DFT results

formula & space group & method & result & experiment \\
\hline
LuGa$_2$ & Imma & DFT (r2SCAN) & magnetic moment 0.00 μB per atom & - \\
SrTa$_2$S$_4$ & Imm2 & DFT (r2SCAN) & formation energy -1.56 eV per atom & - \\
AgGaSe$_2$ (silver selenogallate) & P-4m2 & hybrid DFT (HSE06) & theoretical band gap 0.95 eV & AgGaSe2 (I-42d): band gap = 1.8 eV \\
YCl$_3$ (yttrium trichloride) & P6$_3$/mcm & r2SCAN+rVV10 & volume 30.2 Å³ per atom & YCl3 (C2/m): volume = 31.05 Å³/atom (diffraction) \\
AlBr$_3$ (aluminium tribromide) & R-3 & HSE06+D3 & magnetic moment 0.00 μB per atom & - \\
YNiO3 & C2/m & r2SCAN+U & formation energy -2.46 eV per atom & - \\
Tc$_2$PdAl$_2$ & I4/mmm & isotropic Eliashberg theory in PBEsol & superconducting temperature by isotropic Eliashberg theory 0.0 K & - \\
RbTlTe$_3$ & Imm2 & DFT (r2SCAN) & volume 37.8 Å³ per atom & - \\